DFT (PBE) gives WC-type niobium(III) nitride(11$\bar{2}$0) (5.9 Å thick film) a work function φ of 3.57 eV. In the lab, NbN (phase not stated) shows a work function of 3.92 eV.
HSE06@PBE gives the neutral selenium vacancy (site 1 of 3) in Ga3 In1 Se3 Te1 (P3m1) (biaxial ε$_{∥}$ = -2.4%, (0001) plane in the ordered lattice's basis, cell size 32 atoms) a theoretical max. energy gap near E$_{F}$ of 0.590 eV and a theoretical HOMO-LUMO energy gap ΔE$_{HL}$ of 0.590 eV.
DFT (PBEsol) predicts that a substitutional nitrogen impurity at the carbon site in Al1 C2 In1 Ti4 (P$\bar{6}$m2) (on 1 of 8 sublattice sites) has a density of states within about 0.4 eV of the Fermi energy of 0.373 states/eV per atom.
DFT (PBE) predicts that ZnSe (Fm-3m) has a volume of 19.3 Å³ per atom. In the lab, ZnSe (F-43m) shows a volume of 22.55 Å³/atom (diffraction).